1. W2S3O3 (C2/m, no. 12): r2SCAN meta-GGA (remark: doubtful: the cell and its end members may not have kept one structure) ΔE_mix vs. P4/nmm WO3 and P4/nmm WS3 23.24 meV per atom
2. Cu2GeS3 (Cmc2_1, no. 36): DFT (PBEsol) K_0 86 GPa
3. SnPbSe4O12 (P-1): PBEsol+D3(BJ) (remark: doubtful) electron effective mass 2.11 m₀
4. Mg2SeTe (P3m1): r2SCAN meta-GGA average volume per atom 29.8 A^3/atom
5. Zr2Mg3 (R-3m, no. 166), (0001) in-plane biaxial strain of +3%, no out-of-plane cell relaxation: r2SCAN meta-GGA mean nearest-neighbor separation 3.178 Å, minimum first-shell coordination distance d_min of Mg 3.239 Å, first-shell Mg bond distance (max.) 3.323 Å
6. ThNa2As2 (P-3m1, no. 164): DFT (PBEsol) average volume per atom 25.8 A^3/atom
7. InTi6Si (P-6m2, no. 187): MACE-MPA-0 (machine-learned potential) (remark: without LO-TO splitting) maximum zone-center phonon frequency (no LO-TO splitting) 234 cm-1
8. HfGeO4 (Pmn2_1, no. 31): MACE-MPA-0 (machine-learned potential) ΔH_f -2.50 eV atom⁻¹
9. B2AsSb (R3m, no. 160): r²SCAN+D4 (remark: doubtful: it includes the strain energy of another functional's geometry) ΔH_f 0.17 eV atom⁻¹
10. PdHfGeSi (Pmn2_1, no. 31): PET-OMat-S (machine-learned potential) lowest zone-centre optic mode frequency (negative when imaginary) 64.77 cm-1
11. AlPt6Ta (P4/mmm, no. 123): DFT (PBEsol) ΔH_f -0.74 eV atom⁻¹
12. AlIn2AgF6 (Fm-3m, no. 225): PET-MAD-S 1.6 (machine-learned potential) (remark: without LO-TO splitting) maximum zone-center phonon frequency (no LO-TO splitting) 564 cm-1
13. Li2InBS4 (I-4): PET-OMat-S (machine-learned potential) ΔH_f -0.86 eV atom⁻¹
14. V3Ti2CN4 (P-6m2, no. 187): rev-vdW-DF2 ΔH_f -1.13 eV atom⁻¹
15. Ag2Au3 (C2/m, no. 12): DFT (PBEsol) ΔH_f -0.05 eV atom⁻¹
16. TaSe2 (R-3m): HSE06+D3(BJ) N(E) within ~0.2 eV of E_F 0.412 states/eV per atom, ⟨v_F⟩ 6.486 10⁵ m/s
17. CaPdNiP2 (I-4m2), +3.6% uniaxial strain along [001], other dimensions held: PET-OMat-S (machine-learned potential) (remark: without LO-TO splitting) maximum zone-center phonon frequency (no LO-TO splitting) 322 cm-1
18. rhombohedral AlLaO3 (R-3c, no. 167), +0.8% biaxial strain parallel to (10-10): DFT (PBEsol) (remark: doubtful: a label or description may not fit the structure that was computed) phonon thermal conductivity κ_ph in the plane normal to c at 300 K 8.329 W/mK, lattice thermal conductivity κ_L along c at 300 K 7.925 W/mK; vs observed: unstrained AlLaO3 (R-3c): thermal conductivity = 32 W/(m K) (single crystal, substrate at superconducting YBCO bolometer operating temperature), thermal conductivity = 9 W/(m K) (295 K)
19. YZnSn2 (P4/nmm), +0.5% biaxial strain in the (001) plane: r²SCAN+SOC N(E) within ~0.2 eV of E_F 0.369 states/eV per atom, total energy per atom referenced to zero strain 0.442 meV per atom, ⟨σ_∥⟩ (tension positive) 0.606 GPa
20. Cd4Au (I4/mmm, no. 139): MACE-MPA-0 (machine-learned potential) ΔH_f -0.07 eV atom⁻¹
21. YZrTaO6 (P42nm): DFT (PBEsol) elastic constant C13 137.0 GPa, elastic constant C33 430.7 GPa, elastic constant C44 76.29 GPa, VRH Poisson's ratio 0.311, polycrystalline longitudinal elastic wave velocity v_l 6.941 km/s, speed of sound (shear waves, polycrystal) 3.634 km/s
22. ordered NbSe0.5S1.5 (P-3m1, no. 164): r²SCAN+D3(BJ) ρ_calc 4.988 g/cm^3, mean nearest-neighbor separation 2.493 Å, unit-cell parameter a 6.793 Å, cell parameter along the c axis 6.013 Å, mean bond length at the Se site for 3-fold coordination 2.596 Å, mean bond length at the S site for 3-fold coordination 2.474 Å
23. AlBP2 (P-4m2), -1% biaxial strain in the (001) plane: r2SCAN meta-GGA out-of-plane strain ε_⊥ for the (001) orientation 0.578 %
24. 1T-TaS2 (P-3m1, no. 164): r²SCAN+D3(BJ) average volume per atom 19.3 A^3/atom; vs observed: TaS2 (Fmm2): volume = 35.06 Å³/atom (diffraction)
25. Zr2O (P-3m1, no. 164): HSE12s N(E) within ~0.2 eV of E_F 0.244 states/eV per atom, ⟨v_F⟩ 6.738 10⁵ m/s
26. Pb3ZnSe4 (P4/mmm): MS-B86bl average volume per atom 27.6 A^3/atom
27. GaZn2Rh (P6_3/mmc, no. 194): r2SCAN meta-GGA ΔH_f -0.37 eV atom⁻¹
28. Ni5Ti (Cmmm, no. 65), -1% uniaxial deformation along [001]: DFT (PBEsol) average volume per atom 10.9 A^3/atom
29. Al3P2As (Imm2, no. 44): GFN1-xTB (tight binding) lowest zone-centre optic mode frequency (negative when imaginary) 88.17 cm-1
30. AgCuSc2Se4 (Cm, no. 8), under 6 GPa: HSE06 hybrid DFT theoretical band-gap energy 1.54 eV
31. IrLaMgGe2 (I-4m2, no. 119): DFT (PBEsol) resistivity–mean free path product in the basal plane 23.10 10⁻¹⁶ Ω m², ρλ product along [001] 19.62 10⁻¹⁶ Ω m², VRH Poisson's ratio 0.271, polycrystalline longitudinal elastic wave velocity v_l 4.680 km/s, speed of sound (shear waves, polycrystal) 2.623 km/s, elastic-constant Debye temperature T_D 324.5 K
32. AgW4 (I4/mmm, no. 139): DFT (PBEsol) electrical resistivity at 300 K 90.8 μΩ·cm